[HSE12] CuMo4Nb3 in I4/mmm: density of states within about 0.2 eV of the Fermi level = 0.691 states/eV per atom
[DFT-r2SCAN] SnInZn6 in P-6m2: density = 7.356 g/cm³, mean distance to the nearest neighbour = 2.762 Å, lattice constant a = 5.717 Å, lattice constant c = 4.991 Å, mean distance from the Zn site to its 12 nearest neighbours = 2.919 Å
[DFT-r2SCAN] Mg3Se2Te in Imm2: calculated smallest direct gap = 2.756 eV
[PET-OMat-S+D3(BJ) (machine-learned potential)] Bi3S3O2 in I4/mmm, (001) plane strained biaxially by +2.4%: volume = 21.0 Å³/atom [experiment: unstrained Bi3S3O2 (I4/mmm): volume = 20.31 Å³/atom (diffraction)]
[PET-OMAD-S (machine-learned potential)] AlYScMg in F-43m: bulk modulus = 55 GPa
[HSE06+BSE] M'-type TaYO4, under biaxial strain of +2% in the (100) plane, other dimensions fixed (remark: doubtful: the result may have an error that comes from the set-up or the analysis): energy of the lowest bright exciton = 5.138 eV
[B3PW91] CaCs2Cl2I2 in I4/mmm, uniaxially strained by +3% along [100]: calculated smallest direct gap = 5.746 eV
[DFT-PBEsol] Cu2Sc in P6/mmm: formation energy = -0.19 eV/atom
[PBE0] In5AlP4Sb2 in P3m1 (remark: doubtful: the run may have ended in a false, metastable or unconverged electronic or spin state): calculated band gap = 0.40 eV
[DFT-HSE06] Ga2Mn in P4/mmm: magnetic moment = 1.14 μB/atom
[DFT (LDA)] antiperovskite Na3TeH: volume = 19.7 Å³/atom
[DFT-r2SCAN] ZnBaTe2O7 in Ama2, under 2.5 GPa: longest distance from Ba to its first shell of neighbours = 2.975 Å, change in volume = -2.905 %
[OFR2] Pd5Pt3 in R-3m: calculated band gap = 0.00 eV
[TASK] GaCu2BTe2Se2 in C2: electron effective mass = 0.26 m_e
[DFT-PBEsol] V6N in P-31m: density of states within about 0.2 eV of the Fermi level = 1.345 states/eV per atom
[optB86b-vdW] L12 Pd3Pt, (001) plane strained biaxially by -3%: lowest optical phonon at the zone centre (negative if imaginary) = 125.5 cm⁻¹
[DFT-r2SCAN] Sc2Y4C3 in C2/m: density of states within about 0.2 eV of the Fermi level = 0.774 states/eV per atom
[DFT-HSE06] AuMgKSe2 in P2/c: formation energy = -1.06 eV/atom
[DD-r2SCANH] Cs2KAt3 in P-3m1: calculated band gap = 5.41 eV
[vdW-DF-cx] Y4GaInN6 in Cm (remark: doubtful: it includes the strain energy of another functional's geometry): formation energy = -1.37 eV/atom
[DFT-PBEsol] CdP2 in P63/mmc: density = 4.701 g/cm³, mean distance to the nearest neighbour = 2.547 Å, lattice constant a = 3.176 Å, lattice constant c = 14.10 Å, mean distance from the Cd site to its 12 nearest neighbours = 3.299 Å [experiment: CdP2 (α, Pna21): density = 4.19 g/cm³ (single crystal, directly measured density)]
[DFT-HSE06] SnInCu10 in C2/m, (010) plane strained biaxially by -1.6%: density of states within about 0.4 eV of the Fermi level = 0.215 states/eV per atom, energy relative to the unstrained cell = 2.801 meV/atom, mean in-plane stress, positive in tension = -1.986 GPa
[DFT (LDA)] Al7Cu in Cmmm: volume = 15.1 Å³/atom
[DFT-r2SCAN] LaGd3Y4Bi4 in C2/m: calculated band gap = 0.00 eV